Crystal & Symmetry & System & Theory & Remark & Result & expt. \\
\hline
Au2B & P63/mmc & - & LDA & - & volume 13.9 Å³ per atom & - \\
Sc4Ga3Si5 & Cm & - & r2SCAN & doubtful & energy of mixing from ScSi2 and ScGa2 in the Cmcm structure 37.13 meV/atom & - \\
CsRbLi$_{3}$I$_{5}$ & Cm, #8 & - & PBEsol & - & calculated band gap 3.82 eV & - \\
ZrSi2C3 & Imm2 & -3% uniaxial strain along [010] & vdW-DF & - & energy relative to the unstrained cell 7.737 meV/atom; uniaxial stress, positive in tension -6.513 GPa & - \\
CdSn3TeSSe2 & Amm2 & - & LDA & doubtful: it includes the strain energy of another functional's geometry & formation energy -0.37 eV per atom & - \\
TaNb$_{2}$ & Cmmm, #65 & - & PBEsol & - & elastic Debye temperature 259.9 K & - \\
YPd$_{2}$In & P6$_{3}$/mmc, #194 & at a pressure of 9 GPa & HSE06 & - & volume 18.9 Å³ per atom & - \\
ZnGeO$_{3}$ (zinc metagermanate) & R-3, #148 & at the lattice parameters of ZnSnO$_{3}$ & r2SCAN & without LO-TO splitting & highest zone-center phonon 610 cm⁻¹ & - \\
GeSe$_{2}$ (germanium(IV) selenide) & P6$_{3}$mc, #186 & at the lattice parameters of SnSe$_{2}$ & rVV10 & without LO-TO splitting & highest zone-center phonon 225 cm⁻¹ & - \\
Ga5AsSb4 & R3m & - & PBEsol & - & bulk modulus 54 GPa & - \\
Ba2LaRuO6 & R-3 & -1% uniaxial strain along [11-20] & r2SCAN & not the ground state & largest spin moment on one atom 1.819 μB; energy relative to the unstrained cell -0.047 meV/atom; uniaxial stress, positive in tension -0.144 GPa & unstrained Ba2LaRuO6 (P-1): ordered moment 1.96 μB (powder, for Ru, neutron diffraction) \\
HfWSi & Pnma, #62 & - & HISS & - & calculated band gap 0.00 eV & - \\
Fe2InGe & Fm-3m & - & SevenNet-0 (machine-learned potential) & not the ground state; without LO-TO splitting & highest zone-center phonon 171 cm⁻¹ & - \\
LaYCo & Immm & +0.8% uniaxial strain along [100] & r2SCAN & - & longest distance from La to its first shell of neighbours 2.617 Å; mean transverse strain -0.206 % & - \\
Ir$_{2}$Rh$_{2}$Cu & Cm, #8 & at a pressure of 20 GPa & PBEsol & - & volume 12.6 Å³ per atom & - \\
Zr4C3N & P4/mmm & - & PBEsol & - & density of states within about 0.2 eV of the Fermi level 0.214 states/eV per atom; shear modulus (Hill average) 180.4 GPa; Young's modulus (Hill average) 434.7 GPa; elastic constant C12 148.2 GPa; elastic constant C13 112.8 GPa; elastic constant C44 168.8 GPa & - \\